Computed values

At the PBE+D3(BJ) level, an atomically thin sheet of 1T-SnSe2 (2-layer) shows a cleavage energy of 0.37 J/m2.

According to DFT-PBE, the L10 CuAu (110) surface (space group P4/mmm) (film thickness 12.0 Å) (remark: doubtful: it includes the strain energy of another functional's geometry) has a surface formation energy of 1.13 J/m2.

At the revPBE level, MgPb2S2Se (space group P-3m1) (at a (0001) biaxial strain of +3%, indices referred to the ordered structure's axes) shows a calculated largest spacing between adjacent energy levels near the Fermi level of 0.683 eV and a calculated energy of the lowest unoccupied state relative to the highest occupied state of 0.683 eV.

According to DFT-PBEsol, ordered LaBr0.5Cl2.5 (space group Pm) has a compression modulus of 35 GPa.

At the PET-OMat-S (machine-learned potential) level, ordered Cd0.5Zn0.5Se0.25S0.75 (space group Fmm2) shows a mean atomic volume of 23.9 A^3/atom.

At the DFT-r2SCAN level, c-ZrO2 shows a mean atomic volume of 11.0 A^3/atom. As measured, it has a volume of 10.99 Å³/atom (diffraction).

According to DFT-r2SCAN, a (11-20) film of GaAl2Sb3 (about 9 Å thick ({110} on the underlying cubic axes)) has an IP of 4.99 eV.

At the PBE+D3(BJ) level, an atomically thin sheet of MoZrS4 (space group Pmmn) (2-layer) shows an average nearest-neighbor distance ⟨d_NN⟩ of 2.446 Å, a z_max − z_min of the atomic positions of 9.160 Å and an average layer-to-layer distance of 5.954 Å.